{"formula": "rhombohedral Tl2Zn3RuF12", "sg": "#166", "xc": "HSE06", "calculated band gap [eV]": 2.56}
{"formula": "D03-type V3Ga", "xc": "r²SCAN", "calculated band gap [eV]": 0.28, "observed": "V3Ga (Pm-3n): band gap = 0 eV (a metal, no gap)"}
{"formula": "monoclinic LaAgTe2", "sg": "#14", "xc": "r2SCAN+rVV10", "calculated band gap [eV]": 1.57}
{"formula": "hexagonal Ti6AuSb2", "sg": "#189", "xc": "r²SCAN", "calculated band gap [eV]": 0.00}
{"formula": "CsIF8", "sg": "P4/nmm", "xc": "HSE06", "calculated band gap [eV]": 4.07}
{"formula": "monoclinic RbPd(SO4)2", "sg": "#12", "xc": "HSE06", "calculated band gap [eV]": 2.15}
{"formula": "orthorhombic LiCdPaS4", "sg": "#74", "xc": "HSE06", "calculated band gap [eV]": 2.42}
{"formula": "Ba10CuRu4O20", "sg": "I4/m", "xc": "r²SCAN", "calculated band gap [eV]": 0.00}
{"formula": "half-Heusler NbIrGe", "xc": "HSE06", "calculated band gap [eV]": 1.30}
{"formula": "Mg5Ag2In2", "sg": "Cmce", "xc": "r²SCAN", "calculated band gap [eV]": 0.00}
{"formula": "clinopyroxene CaZnGe2O6", "sg": "C2/c", "xc": "HSE06", "calculated band gap [eV]": 4.50}
{"formula": "rhombohedral ordered Na0.625Li0.375Cl", "sg": "#166", "xc": "r²SCAN", "calculated band gap [eV]": 6.29}
{"formula": "monoclinic C10H8AgN3O2", "sg": "#13", "xc": "HSE06", "calculated band gap [eV]": 2.17}
{"formula": "monoclinic FrAgPS3", "sg": "#12", "xc": "HSE06", "calculated band gap [eV]": 3.08}
{"formula": "YbYS3", "sg": "Cmcm", "xc": "HSE06", "calculated band gap [eV]": 1.62}
{"formula": "monoclinic Na3HoCl6", "sg": "#14", "xc": "HSE06", "remark": "4f levels left out", "calculated band gap [eV]": 6.80}